First-principles data

* ZnCN2 (I-42d): HSE06 calculated energy gap 4.90 eV; vs experiment: band gap 4.32 eV (indirect gap)
* SnPb₃STeSe₂ (Pmm2, orthorhombic), +2% [100] uniaxial strain: optB88-vdW calculated energy gap 0.41 eV
* B₂NP (Pmn2₁, orthorhombic): PBEsol calculated energy gap 0.18 eV
* Ca₄SOF₄ (C2/m, monoclinic): HISS calculated energy gap 6.08 eV
* Zr8FeNi3 (P422): r²SCAN calculated energy gap 0.00 eV
* CaRuO₄ (I4₁/a, tetragonal), +0.5% isotropic strain within the (001) plane: r²SCAN0 calculated energy gap 3.26 eV
* NaLiCuPS4 (I-4), -1.6% biaxial strain in the (001) plane: HSE06 calculated energy gap 3.30 eV
* FeAlGa (Fdd2): PBEsol+DMFT calculated energy gap 0.00 eV